First-principles data

Crystal & Symmetry & Functional & Formation energy from the elements [eV per atom] & experiment \\
\hline
CO$_4$Si & C222$_1$, #20 & DFT (PBE) & -1.79 & - \\
Al$_2$NbTi & R-3m, #166 & DFT (PBE) & -0.15 & - \\
cubic perovskite HfS$_3$Sr & - & LAK & -1.97 & - \\
α-MoO3 & Pnma & rev-vdW-DF2 & -2.08 & formation enthalpy = -745.3 kJ/mol (298 K, Kubaschewski thermochemical tables) \\
Al$_4$Ir$_2$MnNi & Cmmm, #65 & DFT (PBEsol) & -0.67 & - \\
Co2NiSi6 & Cmmm & DFT (PBEsol) & -0.57 & - \\
CrS$_2$Se$_2$V & P3m1, #156 & r²SCAN+rVV10 & -0.76 & - \\
tetragonal HfO$_2$ & - & DFT (PBE) & -3.44 & HfO2 (phase not stated): formation enthalpy = -1113 kJ/mol, or -3.845 eV/atom (298 K) \\
GeZrSi2O8 & I-4m2 & DFT (PBEsol) & -2.57 & - \\
SrCa & Pm-3m & PET-OMat-S (machine-learned potential) & 0.03 & - \\
N$_8$Sb$_3$V$_3$ & Pm, #6 & PET-OMAD-S (machine-learned potential) & -0.18 & - \\
IrOTe & P3m1, #156 & PBE+rVV10L & -0.02 & - \\